{"compound": "W5GeSi9", "space_group": "Fmm2", "system": "-1.6% uniaxial strain along [010]", "method": "PBE", "strain-induced change in total energy [meV atom⁻¹]": 5.139, "uniaxial normal stress (compression negative) [GPa]": -7.409}
{"compound": "Cd3SSe2", "space_group": "I-4m2", "method": "r2SCAN", "elastic stiffness constant C33 [GPa]": 65.90, "elastic stiffness constant C44 [GPa]": 23.11, "Poisson's ratio from the Hill-averaged bulk and shear moduli": 0.369, "vL (polycrystal) [km/s]": 3.794, "transverse sound velocity vt of the polycrystalline aggregate [km/s]": 1.728, "θD^el [K]": 191.7}
{"compound": "NiCo3Si4", "space_group": "R3", "method": "rSCAN", "electronic density of states near the Fermi level (within about 0.2 eV) [states/eV per atom]": 0.387}
{"compound": "Ge3Si5", "space_group": "Cmm2", "system": "+1.6% uniaxial strain along [010]", "method": "AM05", "atomic volume [Å³ per atom]": 21.3}
{"compound": "Cs2TiCl6 (cesium hexachlorotitanate)", "space_group": "Fm-3m", "method": "GW (G0W0@PBE)", "calculated energy band gap [eV]": 4.98, "measured": "Cs2TiCl6 (Fm-3m): optical gap = 2.54 eV (film, optical absorption onset)"}
{"compound": "Ti3MoCN", "space_group": "Imm2", "system": "-1.5% uniaxial strain along [010]", "method": "PBE", "electronic density of states near the Fermi level (within about 0.2 eV) [states/eV per atom]": 0.548, "strain-induced change in total energy [meV atom⁻¹]": 3.005, "uniaxial normal stress (compression negative) [GPa]": -4.596}
{"compound": "InVSe4", "space_group": "P21/c", "method": "MACE-MPA-0 (machine-learned potential)", "minimum optical phonon frequency ω_min at the Γ point (imaginary modes negative) [cm-1]": 47.96}
{"compound": "tetragonal PbTiO3", "space_group": "P4mm", "system": "at 8 GPa", "method": "PBE", "remark": "without LO-TO splitting", "highest Γ-point phonon frequency [cm-1]": 600, "measured": "PbTiO3 (tetragonal perovskite, P4mm) at ambient pressure: highest zone-centre phonon = 626.8 cm⁻¹ (ceramic, 300 K, unpolarised Raman)"}